Computed values

We ran PBE on HgCaGeSe₃ (P6̄, no. 174) and found that its lowest optical phonon at the zone centre (negative if imaginary) is 31.45 cm⁻¹.
We ran PBEsol on the Fe-Co-Ni compound Fe₂Co₃Ni₃ (P4̄m2, no. 115) and found that its volume is 10.7 Å³ per atom.
When Suzuki-type MgLi₆Cl₈ is calculated with MACE-MPA-0 (machine-learned potential), the longitudinal speed of sound in a polycrystal is 5.201 km/s, the transverse speed of sound in a polycrystal is 2.971 km/s and the elastic Debye temperature is 370.5 K.
When the La-Ni-Ga compound LaNiGa₂ (Cmmm, no. 65) is calculated with r2SCAN, the density of states within about 0.2 eV of the Fermi level is 0.648 states/eV per atom.
When rutile MgF₂ (uniaxially strained by +1.6% along [110]) is calculated with PBEsol+D3, the electron effective mass is 0.52 electron masses.
When NbVCN (R3m, no. 160) (-0.8% isotropic strain within the (0001) plane) is calculated with MACE-MPA-0 (machine-learned potential), the volume is 10.0 Å³ per atom.
When titanium tungsten silicide (TiWSi₄) (Amm2, no. 38) (uniaxially strained by +1% along [100]) is calculated with PBEsol, the lattice constant a is 3.912 Å, the lattice constant b is 3.334 Å, the lattice constant c is 12.72 Å, the density is 6.887 g/cm³, the mean distance to the nearest neighbour is 2.562 Å and the shortest distance from Ti to its first shell of neighbours is 2.619 Å.
When Mo₃SiC₄ (P4̄3m, no. 215) (using the Sn₃SiC₄ cell parameters) is calculated with PBEsol, the density of states within about 0.2 eV of the Fermi level is 0.771 states/eV per atom.
When titanium tungsten telluride (TiWTe₈) (P422, no. 89) is calculated with PET-OMat-S (machine-learned potential), the volume is 29.1 Å³ per atom.
When LaB6 (Pm-3m) at ambient pressure is measured, the highest zone-centre phonon is 1258 cm⁻¹ (A1g, highest Raman-active mode, Raman scattering). We ran LDA on LaB6 (Pm-3m) (at 8 GPa) (remark: without LO-TO splitting) and found that its highest zone-center phonon is 1364 cm⁻¹.
When magnesium zinc chloride (Mg₂ZnCl₆) (C2/m, no. 12) (-2% isotropic strain within the (001) plane) is calculated with PBE+D3(BJ), the longest distance from Cl to its first shell of neighbours is 2.477 Å and the strain normal to the (001) plane is 1.237 %.
When indium gallium aluminum arsenide (In₄GaAlAs₆) (P3m1, no. 156) is calculated with HSE06, the theoretical smallest direct gap is 0.763 eV.
When tungsten molybdenum chromium carbide (W₂MoCrC₄) (Pmm2, no. 25) (-1% isotropic strain within the (001) plane) is calculated with MACE-MPA-0 (machine-learned potential), the volume is 9.8 Å³ per atom.
We ran r2SCAN on SmSbTe (P4/nmm, no. 129) (applied [110]–[001] shear of +1.5%) and found that its magnetic moment is 1.75 μB per atom.
In experiments on Pd (Fm-3m), the volume is 14.75 Å³/atom (diffraction). When dhcp Pd (starting from the P63/mmc structure) is calculated with PET-OMAD-S (machine-learned potential), the volume is 14.6 Å³ per atom.
We ran vdW-DF-cx on BaGa2H2 (P-3m1) and found that its density of states within about 0.2 eV of the Fermi level is 0.047 states/eV per atom.